First-principles data

formula	space group	case	observed	functional	calculated smallest valence-to-conduction band gap at the same k-point [eV]
WO2	R3m	sheet, 1 layer	-	DFT-LDA	1.855
ordered In0.25Ga0.75Se	P21/m, No. 11	isolated sheet, 3-layer stack	-	HSE06@PBE	1.832
In2Ga3P5	Cm	(010) surface, 4.0 Å film	Ga0.6In0.4P (alloy, F-43m): band gap = 1.85 eV (approximate; 30-35 nm film made by In ion implantation of GaP(111) and annealing)	r2SCAN meta-GGA	2.273
orthorhombic tridymite (silicon(IV) oxide)	C2221, No. 20	(110) facet, film thickness 13.1 Å	bulk SiO2 (P42/mnm): optical gap = 8.75 eV (single crystal, 290 K, optical absorption threshold)	PBE0@PBE	4.696
MgCd2SeTe2	P3m1	-	-	DFT (PBEsol)	0.828
(010) In2Al2N3P surface	Cm, No. 8	film thickness 3.5 Å	-	HSE06 hybrid DFT	3.220
lead monoselenide	Cmcm, No. 63	-	PbSe (rocksalt, Fm-3m): smallest direct gap = 0.29 eV (300 K)	HSEsol	1.181
(100) KMgBi surface	P4/nmm, No. 129	film thickness 7.3 Å	bulk KMgBi (P4/nmm): band gap = 0.02 eV (single crystal, 5.2 K, scanning tunnelling spectroscopy)	DFT (PBEsol)	0.384
ordered Sn0.5Ge0.5Se	Pmc21, No. 26	isolated sheet, 2-layer stack	-	rev-vdW-DF2	0.938
(010) ordered LiCl0.75Br0.25 surface	C2/m, No. 12	film thickness 9.1 Å	-	r2SCAN meta-GGA	5.524
potassium fluoride	-	thin (001)-oriented layer, ~14 Å thick, outermost K replaced by Rb	-	HSE06@PBE	6.698
periclase (magnesium monoxide)	-	(001) facet, film thickness 12.6 Å	bulk MgO (magnesia, Fm-3m): band gap = 7.8 eV	PBE+D3	4.050
(0001) hexagonal trisodium antimonide surface	-	film thickness 19.1 Å	Na3Sb (hexagonal, Na3As type, P63/mmc): band gap = 1.1 eV (n-type)	DFT (PBE)	0.485
(100) cristobalite-type germanium(IV) oxide surface	P41212, No. 92	film thickness 9.9 Å	bulk GeO2 (rutile, P42/mnm): band gap = 4.68 eV (10 K, optical absorption)	HSE06 hybrid DFT	4.972
(100) tetragonal rutile tin(IV) oxide surface	-	film thickness 7.2 Å	SnO2 (P42/mnm): band gap = 3.6 eV (n-type)	r2SCAN meta-GGA	2.238
BN	P-6m2	-	BN (hexagonal (h-BN), P63/mmc): smallest direct gap = 6.45 eV (film, doped, 300 K, photocurrent excitation spectroscopy)	HSE06@PBE	5.835
(11-20) Al3PAs2 surface	P3m1, No. 156	film thickness 10.0 Å	-	PBE+D3(BJ)	1.073
SnSSe	P3m1, No. 156	isolated sheet, 3-layer stack	-	PBE+D3(BJ)	1.069
In3Al2P3As2	Cm	(010) surface, 8.2 Å film	-	HSE06@PBE	2.125
(100) Cd3SSeTe surface	Imm2, No. 44	film thickness 4.4 Å	-	PBE0@PBE	3.080
boron monophosphide	R-3m, No. 166	-	BP (F-43m): smallest direct gap = 4.25 eV (film, photo- and electroreflectance)	r2SCAN+D3(BJ)-ATM	2.761
(100) lithium metahafnate surface	C2/m, No. 12	film thickness 4.7 Å	-	rVV10	4.326
(001) Li9Bi2Sb surface	Immm, No. 71	film thickness 21.0 Å	-	HSE06@PBE	1.151
(010) CaCdS2O8 surface	Amm2, No. 38	film thickness 10.4 Å	-	HSE06@PBE	5.661